Computed values

LDA predicts that Ba6Mn2N6O in R-3 has a DOS within ~0.4 eV of E_F of 0.535 states/eV per atom, a spin polarization around the Fermi energy of 23.47 % and a highest spin magnetic moment among all atomic sites of 0.401 Bohr magnetons.

MGGAC predicts that Rb₂PdH₆ in Fm-3m, No. 225 (biaxial ε_∥ = -1%, (001) plane) (remark: doubtful) has a m_e* of 0.72 mₑ.

PET-OMAD-S (machine-learned potential) gives chalcopyrite copper gallium disulfide a mean atomic volume of 18 Å³/atom. In experiments on it, the volume is 18.75 Å³/atom (diffraction).

PET-OMat-S (machine-learned potential) gives CaHfN₂ in P4/nmm, No. 129 an elastic stiffness constant C44 of 33.48 GPa and a Poisson's ratio (Hill) of 0.381.

AM05 predicts that Ta2MnPt9 in P4/mmm has a DOS within ~0.4 eV of E_F of 0.415 states/eV per atom, a spin polarization around the Fermi energy of -2.37 % and a highest spin magnetic moment among all atomic sites of 4.046 Bohr magnetons.

r²SCAN gives CrRhPtPd in P4mm, No. 99 (biaxial ε_∥ = -3%, (100) plane) a theoretical energy band gap of 0.0 eV.

TASK gives MnFe₃PtNi₃ in P-4m2, No. 115 a DOS within ~0.2 eV of E_F of 0.648 states/eV per atom, a spin polarization around the Fermi energy of 31.65 % and a highest spin magnetic moment among all atomic sites of 3.710 Bohr magnetons.

PET-OMAD-S (machine-learned potential) gives ZnHg3STe3 in Pmm2 a minimum optical phonon frequency ω_min at the Γ point (imaginary modes negative) of 11.71 cm⁻¹.

TM predicts that HfPd₃ in Pm-3m, No. 221 has a mean atomic volume of 16 Å³/atom. Experimentally, HfPd3 (P63/mmc) has a volume of 15.57 Å³/atom (diffraction).

HSE12 gives TiNi₅Cu₂ in I4/mmm, No. 139 (biaxial ε_∥ = +0.8%, (001) plane) a mean atomic volume of 11 Å³/atom.

r²SCAN predicts that BaMgAsH in P4/nmm, No. 129 has a bulk modulus B_0 of 40 GPa.

evGW0@r2SCAN predicts that orthorhombic inverse perovskite Ca₃SiO in Pnma, No. 62 has a theoretical minimum direct energy gap of 0.946 eV. Experiment gives it a band gap of 0.87 eV (powder, diffuse reflectance).

WC gives Pt₇Pd in Fm-3m, No. 225 (at a pressure of 12 GPa) a theoretical energy band gap of 0.0 eV.

GGA-PBEsol predicts that Pd₃In in Pm-3m, No. 221 (biaxial ε_∥ = +1.2%, (110) plane) has a mean atomic volume of 16 Å³/atom.

HSE predicts that CaMnAs in P4/nmm, No. 129 (at a pressure of 4.5 GPa) (remark: doubtful) has an elastic stiffness constant C44 of 46.10 GPa, a Poisson's ratio (Hill) of 0.223, an isotropic aggregate V_P of 5.616 km s⁻¹, a transverse wave speed c_T in a polycrystalline solid of 3.354 km s⁻¹ and a θ_D from elastic constants of 406.9 K.

optB88-vdW gives FeCu2Al4 in I4/mmm a DOS within ~0.2 eV of E_F of 0.467 states/eV per atom.

r²SCAN gives HfTa₂Cu₃Zn₆ in Cmm2, No. 35 a mean atomic volume of 15 Å³/atom.

r2SCAN+rVV10 gives PbGe₂Si₅ in Pmm2, No. 25 (at a pressure of 6 GPa) (remark: doubtful) an extinction coefficient at 589 nm of 0.419.

GAM predicts that zinc tungsten oxide in P2/c, No. 13 has a theoretical minimum direct energy gap of 3.083 eV.

r2SCAN+D3(BJ)-ATM predicts that ordered GaSe₀.₇₅S₀.₂₅ in Cm, No. 8 (Cm ordering, 44% unlike pairs) has an enthalpy of formation of -0.7 eV per atom.

r²SCAN predicts that WTi₂Se₆ in P-31m, No. 162 has a DOS within ~0.2 eV of E_F of 0.204 states/eV per atom, a spin polarization around the Fermi energy of 81.99 % and a highest spin magnetic moment among all atomic sites of 1.301 Bohr magnetons.

r²SCAN gives Cu₂Ge₃ in P6₃/mmc, No. 194 (in the Au₂Ge₃ lattice) a DOS within ~0.2 eV of E_F of 0.471 states/eV per atom.

HSE predicts that Ru₂TiNiAl₄ in P4mm, No. 99 has an enthalpy of formation of -0.7 eV per atom.

LDA gives Ba2CaS3 in P-3m1 an enthalpy of formation of -2.2 eV per atom.